First-principles data

β-beryllium oxide, (110) face, 8.2 Å thick
functional: r2SCAN
remark: doubtful: the cell's symmetry or starting geometry may have kept it from a lower structure
E_vac − E_VBM: 5.36 eV

phenacite-type germanium nitride, (0001) face, 6.2 Å thick
functional: HSE06@PBE
E_vac − E_VBM: 7.01 eV

Sc2InAl2N5 in C2/m, (100) surface, 8.8 Å film
functional: PBEsol
E_vac − E_VBM: 3.99 eV

HgPBr in Cm, sheet, 3 layers
functional: LDA
remark: doubtful
E_vac − E_VBM: 3.71 eV

InGaSSe in R3m, nanosheet, 3 monolayers
functional: HSE06@PBE
remark: doubtful
E_vac − E_VBM: 6.52 eV

ordered InSe0.5S0.5 in P-3m1, nanosheet, 4 monolayers
functional: PBE
E_vac − E_VBM: 5.62 eV

CdGeI4 in Pm, nanosheet, 3 monolayers
functional: LDA
E_vac − E_VBM: 5.72 eV

chalcopyrite copper indium diselenide, (110) face, 10.2 Å thick
functional: PBEsol
E_vac − E_VBM: 5.03 eV
measured: CuInSe2 (I-42d): ionisation energy = 5.65 eV (single crystal, (011) face, photoelectron spectroscopy)

Ga3P2As in Cmc21, (110) surface, 3.8 Å film
functional: PBEsol
E_vac − E_VBM: 5.70 eV

Bi2O2ClBr in P2_1/m, nanosheet, 2 monolayers
functional: PBEsol+D3(BJ)
E_vac − E_VBM: 7.09 eV

hexagonal rubidium antimonide in P6_3/mmc, (0001) face, 22.3 Å thick
functional: HSE06@PBE
E_vac − E_VBM: 2.47 eV
measured: Rb3Sb (P63/mmc): ionisation energy = 2.2 eV (film, effective photoemission threshold of photocathode)

ordered SnS0.5Se1.5 in P2_1/m, nanosheet, 1L
functional: PBEsol+D3(BJ)
remark: doubtful
E_vac − E_VBM: 6.17 eV

ordered ZnSe0.5Te0.5 in P3m1, (11-20) face, 4.1 Å thick
functional: PBEsol+U
E_vac − E_VBM: 5.97 eV

W2Se3S in Cm, sheet, 2 layers
functional: PBE+D3(BJ)
remark: doubtful
E_vac − E_VBM: 5.00 eV

GeS (germanium monosulfide) in R3m, (11-20) face, 9.4 Å thick
functional: HSE06@PBE
E_vac − E_VBM: 4.95 eV
measured: GeS (orthorhombic (GeS-type, Pnma)): ionisation energy = 5.7 eV (photoemission)

Mg2ZnSi3N6 in Cm, (010) surface, 4.6 Å film
functional: PW91
E_vac − E_VBM: 5.08 eV

ordered InBr0.5Cl0.5, nanosheet
functional: PBE
remark: doubtful
E_vac − E_VBM: 4.82 eV

wurtzite GaSb in P63mc, (11-20) surface, 8.6 Å film
functional: PBEsol
E_vac − E_VBM: 4.80 eV
measured: GaSb (F-43m): ionisation energy = 4.91 eV

MgIn2Se4 in R-3m, sheet, 2 layers
functional: vdW-DF-cx
E_vac − E_VBM: 5.26 eV

ScIn3Te4, (100) thin film, ~8 Å thick, outermost Te replaced by Se
functional: LDA
E_vac − E_VBM: 5.71 eV

ordered PbTe0.5Se0.5, nanosheet
functional: PBE
E_vac − E_VBM: 4.54 eV

SnBiSbTe4 in R3m, sheet, 1 layer
functional: rev-vdW-DF2
E_vac − E_VBM: 5.21 eV

InTaS2Se2 in P21/c, (001) surface, 6.3 Å film
functional: rev-vdW-DF2
E_vac − E_VBM: 5.82 eV

CuPt-ordered GaAs0.5Sb0.5 in R3m, (11-20) face, 4.2 Å thick
functional: PBE
E_vac − E_VBM: 5.04 eV

SnSSe in C2/m, sheet, 1 layer
functional: r²SCAN+D3(BJ)
E_vac − E_VBM: 6.44 eV

ordered PbTe0.5S0.5 in P4/mmm, (110) face, 9.4 Å thick
functional: LDA
E_vac − E_VBM: 4.48 eV

LaAsTe in Pnma, (010) face, 6.2 Å thick
functional: PBEsol+D3
E_vac − E_VBM: 3.93 eV

HfO2 (hafnium oxide) in P4_2/nmc, (100) face, 19.5 Å thick
functional: PW91
E_vac − E_VBM: 5.53 eV

MgZnO2 in R3m, (11-20) surface, 9.8 Å film
functional: PBE0@PBE
E_vac − E_VBM: 7.44 eV

2H-tin disulfide in P-3m1, nanosheet, 3 monolayers
functional: revTPSS
E_vac − E_VBM: 6.75 eV
measured: SnS2 (P-3m1): ionisation energy = 6.54 eV

Ge2BiSbTe5 in Cm, (010) face, 12.3 Å thick
functional: RPBE
E_vac − E_VBM: 4.58 eV

CdSe (cadmium selenide), (110) thin film, ~8 Å thick
functional: PBE+SOC
E_vac − E_VBM: 4.81 eV